Calculated properties

[rVV10] C₁₀H₆Ga₂F₄N₄ (space group C2/m), uniaxially strained by -1.5% along [001]: V/N = 12 Å3/atom
[AM05] YNi3Si2 (space group P6/mmm): near-Fermi-level density of states (DOS, window half-width ≈ 0.2 eV) = 0.774 states/eV per atom
[PBEsol] Cl₁₀CsP₂Rb₃ (space group Pmm2): elastic Debye temperature θD = 164.7 K
[r2SCAN+D3(BJ)] BrCl₃Cs₂Ge (space group I4mm): electron effective mass = 0.26 m_0
[vdW-DF-C09] CsPdRbSi₂ (space group P3m1): calculated lowest direct bandgap = 0.512 eV
[HSE12s] Au₆SbTa (space group P4/mmm): B0 = 130 GPa
[HSE06] BiFSrZn (space group P4/nmm), biaxially strained by +1.5% in the (001) plane, cell otherwise fixed: calculated lowest direct bandgap = 0.374 eV, E(ε) − E(0) = 3.723 meV atom⁻¹, ⟨σ∥⟩ (tension positive) = 1.720 GPa
[r²SCAN] BiCl₆Cs₂Cu (space group I4/mmm), keeping the Cs₂CuAuCl₆ lattice: elastic constant C33 = 33.57 GPa, elastic constant C44 = 12.75 GPa, ν_VRH = 0.332, polycrystalline longitudinal elastic wave velocity vl = 3.433 km/s, polycrystalline transverse sound velocity = 1.722 km/s, elastic Debye temperature θD = 189.0 K
[r²SCAN] CaWSe4 (space group P2/c): calculated bandgap = 0.2 eV
[PET-OMat-S (machine-learned potential)] B2 RuV, starting from the P4/mmm structure: V/N = 14 Å3/atom [measured: volume 13.37 Å³/atom (diffraction)]
[PET-OMat-S (machine-learned potential)] SnTe₄Y₂ (space group Cm): VRH shear modulus G = 15.79 GPa, isotropic Young's modulus in the Voigt–Reuss–Hill (VRH) scheme = 40.16 GPa, ν_VRH = 0.272, polycrystalline longitudinal elastic wave velocity vl = 3.056 km/s, polycrystalline transverse sound velocity = 1.711 km/s, elastic Debye temperature θD = 172.6 K
[SG4] Ta3Co5 (space group Cmmm), at 8 GPa: near-Fermi-level density of states (DOS, window half-width ≈ 0.2 eV) = 0.892 states/eV per atom
[HSE06+D3] C₁₆H₁₀ZnN₄O₂ (space group P-1), at a pressure of 4 GPa: longest O–neighbour distance in the first coordination sphere = 1.289 Å, ΔV/V0 = -14.79 %
[MACE-MPA-0 (machine-learned potential)] FeGeHf (space group P6₃/mmc) (remark: without LO-TO splitting): maximum zone-center phonon frequency (no LO-TO splitting) = 251 cm-1
[MACE-MPA-0+D3(BJ) (machine-learned potential)] Br₆Cs₃Sb (space group Fm-3m): enthalpy of formation = -1.6 eV atom⁻¹
[SevenNet-l3i5 (machine-learned potential)] AlLa₄SbSe₂ (space group P2/m): VRH shear modulus G = 23.48 GPa, isotropic Young's modulus in the Voigt–Reuss–Hill (VRH) scheme = 61.63 GPa, ν_VRH = 0.312, polycrystalline longitudinal elastic wave velocity vl = 3.898 km/s, polycrystalline transverse sound velocity = 2.036 km/s, elastic Debye temperature θD = 214.5 K
[PBEsol] Ge₄Ni₂Pt (space group R-3m), (0001) plane strained biaxially by +1.2%: V/N = 15 Å3/atom
[rVV10] C4N5Te3 (space group P-1), at 4.5 GPa: V/N = 14 Å3/atom
[r2SCAN+rVV10] Pb4MnSe2Te3 (space group I4mm), +1.2% biaxial strain in the (001) plane (remark: not the ground state): calculated bandgap = 0.6 eV
[HSE06] CsSScSe (space group R3m): calculated lowest direct bandgap = 3.141 eV, VRH shear modulus G = 27.99 GPa, isotropic Young's modulus in the Voigt–Reuss–Hill (VRH) scheme = 69.63 GPa, elastic constant C11 = 83.36 GPa, elastic constant C12 = 24.54 GPa, elastic constant C13 = 23.93 GPa
[r²SCAN] Cl₈Hg₂K₂Pd (space group C2/m) (remark: doubtful): electron effective mass = 1.68 m_0
[Stillinger-Weber (force field)] coloradoite (mercuric telluride), biaxially strained by -3% in the (110) plane, cell otherwise fixed: E(ε) − E(0) = 18.85 meV atom⁻¹, ⟨σ∥⟩ (tension positive) = -3.146 GPa
[HSE06] LiScRhSb (space group F-43m): V/N = 16 Å3/atom
[r²SCAN] Co₆Ge₄Pt (space group P3m1) (remark: doubtful): enthalpy of formation = 0.0 eV atom⁻¹